Computed values

When unstrained SrTiO3 (cubic perovskite, Pm-3m) is measured, the band gap is 3.2 eV. At the HSE06 level, cubic strontium titanate (under uniaxial strain of +2.25% in the [111] direction) shows a calculated energy band gap of 3.12 eV.
Measurements on unstrained GeTe (Fm-3m) find a volume of 27.16 Å³/atom (diffraction). According to PBEsol, rhombohedral germanium telluride (under biaxial strain of +3% in the (0001) plane) has a mean atomic volume of 27.0 Å3/atom.
As measured, GeO2 (P42/mnm) has a volume of 9.20 Å³/atom (diffraction). According to PET-MAD-S 1.6 (machine-learned potential), germanium dioxide (space group P43212, tetragonal) has a mean atomic volume of 14.7 Å3/atom.
According to PBEsol, RbLiFBr (space group R3m, rhombohedral) has a heat of formation of -2.09 eV atom⁻¹.
According to PBEsol, Ga7AlP3As5 (space group Cm) (-0.8% biaxial strain in the (001) plane) has an E_strain of 1.470 meV atom⁻¹ and an average in-plane stress (tensile positive) of -1.117 GPa.
At the PET-MAD-S 1.6+D3(BJ) (machine-learned potential) level, HfZrGeSiO8 (space group I-4) (-0.8% biaxial strain in the (001) plane) shows an E_strain of 2.068 meV atom⁻¹ and an average in-plane stress (tensile positive) of -4.180 GPa.
According to WC, phenacite-type germanium nitride (under biaxial strain of -1.2% in the (0001) plane) has a calculated energy band gap of 2.10 eV.
According to MACE-MPA-0 (machine-learned potential), L21 TaRu2Al has a bulk modulus B0 of 295 GPa.
At the PBE+U level, FeBF5 (space group P4/n, tetragonal) shows a magnetic moment per atom of 0.00 μB per atom.
According to PBE+U, Pb3Cr2O7 (space group Cmc21, orthorhombic) has a magnetic moment per atom of 0.00 μB per atom.
At the AM05 level, Pb2SnNbO6 (space group P4/mmm) (at 10 GPa) shows an electronic DOS in a window of about ±0.2 eV centered on the Fermi energy of 0.358 states/eV per atom.
According to PBE, rutile-type ZrO2 (space group P42/mnm) (on the lattice of SnO2) has a lowest zone-centre optic mode frequency (negative when imaginary) of 85.50 1/cm.